First-principles data

[r2SCAN+rVV10] RbSmO₂(0001) with a NiAl(111) overlayer (remark: this method failed a lab check: work of separation): interface separation energy = 0.38 J m⁻²
[r2SCAN with hybrid band edges] La₀.₇Ga₀.₃O₁.₅ on a 4H-SiC substrate (remark: a learned potential made the glass): valence-band offset ΔEv (barrier for holes) = 2.057 eV
[r2SCAN+rVV10 with HSE06 band edges] HfGeO₄(001)/BaS₃(001) interface: barrier height for holes going from HfGeO₄ to BaS₃ = -2.41 eV, barrier height for electrons going from BaS₃ to HfGeO₄ = 1.38 eV
[r²SCAN] ScSe on 6H-SiC(0001): interfacial energy = 1.24 J m⁻²
[r2SCAN+rVV10] Fddd TiSi2(111) on P-3m1 BaMg2As2(0001): shortest interatomic distance across the interface = 2.50 Å, dipole potential step across the interface = 1.40 eV
[a dielectric-dependent hybrid + SOC] β-AlGa₀.₅In₀.₅O₃/β-Ga₁.₇₅Al₀.₂₅O₃ heterojunction grown on β-Ga₂O₃(2̄01): barrier height for electrons going from β-AlGa0.5In0.5O3 to β-Ga1.75Al0.25O3 = -0.132 eV, calculated energy gap of β-AlGa0.5In0.5O3 = 5.128 eV, calculated energy gap of β-Ga1.75Al0.25O3 = 5.247 eV
[r2SCAN with HSE06 band edges] film of TaNi₃ on 3C-SiC(001) (remark: this method failed its lab check): φBn = 0.53 eV, φBp = 1.69 eV
[r²SCAN] film of TiB₂ on InGaAs₂(001): interfacial energy = 2.20 J m⁻²
[r2SCAN with hybrid band edges] Ho₂O₃ on a GaN substrate (remark: a learned potential made the glass; this method failed a lab check: barrier for electrons; 4f levels left out): conduction-band offset ΔEc (Ho₂O₃ relative to GaN) = 0.883 eV
[r2SCAN+rVV10 with HSE06 band edges] Cu₂ZnGeTe₄(001)/Sr₃Ti₂O₇(001) interface: barrier height for holes going from Cu₂ZnGeTe₄ to Sr₃Ti₂O₇ = 1.83 eV, barrier height for electrons going from Sr₃Ti₂O₇ to Cu₂ZnGeTe₄ = -1.24 eV
[r2SCAN+rVV10] WB(110)/Ce(001) interface: work of interfacial separation per unit area = 3.12 J m⁻², adhesion energy Wad (capped at twice the metal's surface energy) = 2.92 J m⁻², contact angle (CA) = 0 °, separation between the metal and substrate slabs = 2.13 Å
[r2SCAN+rVV10] LiF(001)/Ni(111) interface (remark: this method failed a lab check: a work of adhesion's change between two substrates): work of interfacial separation per unit area = 0.40 J m⁻², adhesion energy Wad (capped at twice the metal's surface energy) = 0.40 J m⁻², contact angle (CA) = 147 °
[r2SCAN+rVV10] Pnma GdScO3(100) on Pm-3m SrTiO3(110): interface separation energy = 2.88 J m⁻², shortest interatomic distance across the interface = 1.98 Å, dipole potential step across the interface = -0.27 eV
[r2SCAN+rVV10] Pnma TiSi(001) on P-3m1 ZrSe2(0001) (remark: this method failed a lab check: work of separation): interface separation energy = 0.92 J m⁻²
[dielectric-dependent hybrid r2SCAN] boron nitride (BN) in F4̄3m, cubic: calculated band-gap energy = 6.68 eV [lab value: band gap = 6.2 eV (zinc blende, soft x-ray emission spectroscopy)]
[r2SCAN+rVV10 with HSE06 band edges] MgF₂(110)/TcP₃(100) interface: barrier height for holes going from MgF₂ to TcP₃ = -5.92 eV, barrier height for electrons going from TcP₃ to MgF₂ = 2.76 eV
[r2SCAN+rVV10] PbF₂(111)/Pt(111) interface: separation between the metal and substrate slabs = 2.16 Å
[HSE06 + SOC] GaP/AlP0.5As0.5 heterojunction grown on AlP0.5As0.5(001): barrier height for electrons going from GaP to AlP0.5As0.5 = -0.213 eV, barrier height for holes going from GaP to AlP0.5As0.5 = 0.424 eV, calculated energy gap of GaP = 1.849 eV, calculated energy gap of AlP0.5As0.5 = 2.060 eV
[r²SCAN] film of Pd₂Ga on InGaP₂(001): interfacial energy = 0.74 J m⁻²
[r²SCAN] SrVO3 on 4H-SiC(0001): interfacial energy = -2.06 J m⁻²
[r2SCAN+rVV10 with HSE06 band edges] FePd(100)/Bi₂Se₃(0001) (remark: this method failed a lab check: a barrier's change between two metals on one substrate): φBp = 0.60 eV
[r2SCAN+rVV10] rock salt-structured TaN(001)/Cu(001) interface: contact angle (CA) = 77 °, separation between the metal and substrate slabs = 2.27 Å
[r2SCAN with HSE06 band edges] Al₂O₃–crystalline TaTiC₂ interface, interfacial oxygen 2 nm⁻² (remark: a learned potential made the glass; doubtful): φBp = 2.692 eV
[r²SCAN] film of Sb on diamond(111): interfacial energy = 3.32 J m⁻²